Within r2SCAN, Ca3MgCuAg (#139) is found to have a volume of 26.2 Å3/atom.

silicon disulfide (#72) was studied in PET-MAD-S 1.6 (machine-learned potential), where its volume equals 24.4 Å3/atom. As measured, SiS2 (I-42d) has a volume of 21.34 Å³/atom (diffraction).

Mg4Sc4ZnCu (#65) was studied in HSE06, where its volume equals 21.2 Å3/atom.

Al2C (#194) was studied in HSE06, where its volume equals 13.1 Å3/atom.